formula	symmetry	system	theory	remark	result	expt.
TiCo2Be	Fm-3m	-	DFT-PBEsol	doubtful	density of states N(E) averaged over approximately EF ± 0.2 eV 0.171 states/eV per atom	-
ZrWS4 (zirconium tungsten sulfide)	P-6m2, hexagonal	-1% (0001) biaxial strain	DFT-PBEsol	doubtful: the average over energy may be far from the value at the Fermi level itself, and can even change the other way	density of states N(E) averaged over approximately EF ± 0.2 eV 0.174 states/eV per atom	-
Fe-Ru compound Fe7Ru	Im-3m, cubic	-	DFT (LDA)	-	density of states N(E) averaged over approximately EF ± 0.2 eV 1.222 states/eV per atom; spin polarisation near the Fermi level 22.62 %; largest single-site spin moment (m_max) 2.019 μB	-
corundum-type Ti2O3	R-3c	+3% biaxial strain in the (0001) plane	GFN1-xTB (tight binding)	-	density of states N(E) averaged over approximately EF ± 0.2 eV 1.852 states/eV per atom; strain energy per atom 13.78 meV per atom; average in-plane normal stress (+ tensile, − compressive) 7.307 GPa	-
ordered Hf0.25Zr0.5Ti0.25Si	Pmm2, orthorhombic	at p = 9 GPa	DFT-r2SCAN	doubtful: the cell's symmetry or starting geometry may have kept it from a lower structure	density of states N(E) averaged over approximately EF ± 0.2 eV 0.431 states/eV per atom	-
Al	P6/mmm, hexagonal	-	DFT-PBE	-	density of states N(E) averaged over approximately EF ± 0.2 eV 0.433 states/eV per atom; mean Fermi velocity ⟨vF⟩ 14.14 10⁵ m/s; unscreened plasma energy averaged over polarisation directions 12.58 eV; Drude plasma frequency for light polarized in the basal plane 12.90 eV; free-carrier plasma energy in the c direction 11.91 eV; (ρλ)_avg over directions 4.954 10⁻¹⁶ Ω m²	Al (Fm-3m): plasma energy = 14.76 eV (Drude fit to measurements, epsilon infinity taken as 1), plasma energy = 12.5 eV (298 K, intraband Drude strength, optical), plasma energy = 15 eV, product of resistivity and mean free path = 7.6 10⁻¹⁶ Ω m² (single crystal, by Fuchs' model, residual resistivity against thickness)
LaIrSi3	I4mm	-1.5% biaxial strain in the (110) plane	AM05	-	density of states N(E) averaged over approximately EF ± 0.2 eV 0.322 states/eV per atom; strain energy per atom 6.335 meV per atom; average in-plane normal stress (+ tensile, − compressive) -3.804 GPa	-
TiMoN2	R-3m	at 3 GPa	DFT-PBE	-	density of states N(E) averaged over approximately EF ± 0.2 eV 0.551 states/eV per atom; mean Fermi velocity ⟨vF⟩ 5.340 10⁵ m/s	-